DFT results

r2SCAN predicts that CaSnSSe in Pmm2 has an atomic volume of 26 Å³ per atom. PBEsol gives FrTl2TaO4 in I-42m an atomic volume of 22 Å³ per atom. MS-B86bl gives Y6Al2N in Fm-3m an atomic volume of 25 Å³ per atom. r2SCAN gives K3InBr4 in I4/mmm (+3.6% (001) biaxial strain) an atomic volume of 38 Å³ per atom. SevenNet-0+D3(BJ) (machine-learned potential) gives SrGeF in R-3m an atomic volume of 21 Å³ per atom. r2SCAN predicts that Cd3ZnS3Te in P3m1 (-3% biaxial strain in the (0001) plane) has an atomic volume of 25 Å³ per atom. LDA gives NiRh2 in Immm an atomic volume of 12 Å³ per atom. r2SCAN gives Cd5Ag in P4/mmm an atomic volume of 21 Å³ per atom. LDA predicts that RhPt5 in P2/m has an atomic volume of 15 Å³ per atom. MACE-MPA-0 (machine-learned potential) gives B20 RhGe in P213 an atomic volume of 15 Å³ per atom. Measurements on RhGe (Pnma) find a volume of 15.01 Å³/atom (diffraction). HSEsol predicts that Mg2Cu3PtZn6 in Imm2 has an atomic volume of 15 Å³ per atom. PBEsol gives Ca2STe in R-3m an atomic volume of 26 Å³ per atom. r2SCAN predicts that Ti2NbWAl2 in I4mm has an atomic volume of 16 Å³ per atom. r2SCAN predicts that Y2NBr3 in C2/m has an atomic volume of 27 Å³ per atom. LDA gives CdHgZn3S5 in Imm2 an atomic volume of 21 Å³ per atom. PBEsol gives C3Si in Pmma an atomic volume of 8 Å³ per atom.